We ran DFT (r2SCAN) on LaNbRu2 [No. 123] and found that its mean atomic volume is 19 Å^3/atom.
We ran r²SCAN+rVV10 on FrRaNbS4 [No. 11] and found that its mean atomic volume is 33 Å^3/atom.
When AuScOSe [No. 17] is calculated with DFT (r2SCAN), the mean atomic volume is 20 Å^3/atom.
When BaAuZnGe2 [No. 119] is calculated with DFT (r2SCAN), the mean atomic volume is 22 Å^3/atom.
When NdGaO3 (Pnma) is measured, the volume is 11.44 Å³/atom (diffraction). When NdGaO3 [No. 62] is calculated with DFT (r2SCAN), the mean atomic volume is 12 Å^3/atom.
We ran DFT (r2SCAN) on Y4TeSe2S [No. 10] and found that its mean atomic volume is 25 Å^3/atom.
When Ta2Nb3 [Fmmm] is calculated with DFT (r2SCAN), the mean atomic volume is 18 Å^3/atom.
When CuSnTe2 [No. 10] is calculated with r²SCAN+rVV10, the mean atomic volume is 28 Å^3/atom.
When Cu3V4O12 [No. 8] is calculated with r²SCAN+U, the mean atomic volume is 10 Å^3/atom.
We ran DFT (r2SCAN) on Ce2Fe17C3 [No. 166] and found that its mean atomic volume is 13 Å^3/atom.
When ScAl2Si [I4/mmm] is calculated with DFT (r2SCAN), the mean atomic volume is 17 Å^3/atom.
When InGa2NpCl6 [No. 146] is calculated with r²SCAN+rVV10, the mean atomic volume is 29 Å^3/atom.
We ran DFT (r2SCAN) on Ag2TeSeS2 [Cc] and found that its mean atomic volume is 24 Å^3/atom.
We ran DFT (r2SCAN) on YAu2Ga [P63/mmc] and found that its mean atomic volume is 20 Å^3/atom.
We ran DFT (r2SCAN) on ThMgAsN [No. 166] and found that its mean atomic volume is 20 Å^3/atom.
We ran DFT (r2SCAN) on TiAl14 [No. 136] and found that its mean atomic volume is 16 Å^3/atom.
We ran DFT (r2SCAN) on ScNi2Ge [Cmcm] and found that its mean atomic volume is 14 Å^3/atom.
When AgHgNpCl6 [No. 149] is calculated with r²SCAN+rVV10, the mean atomic volume is 26 Å^3/atom.
When Na2(HF2)F2 [P2/m] is calculated with DFT (r2SCAN), the mean atomic volume is 13 Å^3/atom.
When Na2HfGe2O7 [No. 2] is calculated with DFT (r2SCAN), the mean atomic volume is 13 Å^3/atom.
When Li3CuNb4O12 [No. 1] is calculated with DFT (r2SCAN), the mean atomic volume is 11 Å^3/atom.
We ran DFT (r2SCAN) on Zr6FeAu2 [No. 189] and found that its mean atomic volume is 20 Å^3/atom.
When Zr3Ni3As4 [No. 220] is calculated with DFT (r2SCAN), the mean atomic volume is 16 Å^3/atom.
When C12H11FO4S [No. 2] is calculated with r²SCAN+rVV10, the mean atomic volume is 10 Å^3/atom.